With DFT-PBEsol, we obtain for La2N (P4/mmm, #123) an elastic tensor component C13 of 35.34 GPa, an elastic tensor component C33 of 193.1 GPa, an elastic tensor component C44 of 37.04 GPa, a direction-averaged Drude plasma frequency of 5.040 eV, a free-carrier plasma energy in the ab plane of 5.135 eV and an ω_p ∥ c of 4.842 eV.

With hybrid DFT (HSE06), we obtain for PbHg4Se4Te (I-4m2, #119) (keeping the CdHg4Se4Te lattice) a calculated min. direct gap of 0.619 eV.

Calculations on B3AlN3As (Pm, #6) with hybrid DFT (HSE06) yield a density of states N(E) averaged over approximately E_F ± 0.4 eV of 0.113 states/eV per atom and a highest Γ-point phonon frequency of the simulation cell of 1167 cm^-1.

Calculations on TaCu3Zn2 (P4/mmm, #123) with DFT-PBEsol yield a bulk resistivity at room temperature of 10 μΩ cm.

With DFT (r2SCAN), we obtain for Au3TaSe4 (P-43m) (remark: doubtful: two programs disagree under PBEsol) an electron effective mass m* of 0.19 m_0.

With DFT (r2SCAN), we obtain for Sc2ZnAl3 (R-3m, #166) (under biaxial strain of +1.5% in the (0001) plane) a cell length a of 5.419 Å, a lattice parameter c of 12.73 Å, a density ρ of 3.635 g cm⁻³, a mean nearest-neighbour distance of 2.785 Å, a minimum distance from Sc to its nearest neighbors of 3.083 Å and a maximum first-shell Sc–neighbour separation r_max of 3.307 Å.

Calculations on ZrTeHBr (R3m, #160) (keeping the ZrTeHI lattice) with DD-RSH-CAM yield a calculated min. direct gap of 2.567 eV.

Calculations on Nb3Ni (Pm-3n) with DFT-PBEsol yield a lowest ω_opt(Γ) (< 0 if imaginary) of 118.2 cm^-1.

In experiments on SrHfO3 (Pnma), the formation enthalpy is -1784 kJ/mol (298 K, Kubaschewski's thermochemical tables). With r2SCAN+D3(BJ)-ATM, we obtain for strontium hafnium oxide (SrHfO3) (Cmcm, #63) a ΔH_f of -3.6 eV atom⁻¹.

Calculations on In2Al5As5Sb2 (R3m) with DFT (r2SCAN) (remark: without LO-TO splitting) yield a highest Γ-point phonon frequency of 379 cm^-1.

Calculations on Rh3Si (P4/mmm, #123) with hybrid DFT (HSE06) (remark: doubtful) yield an incompressibility of 236 GPa.

With DFT (r2SCAN), we obtain for LaY2CuO6 (Pm, #6) a mean clamped-ion dielectric constant of 5.253 and a mean long-wavelength refractive index of 2.292.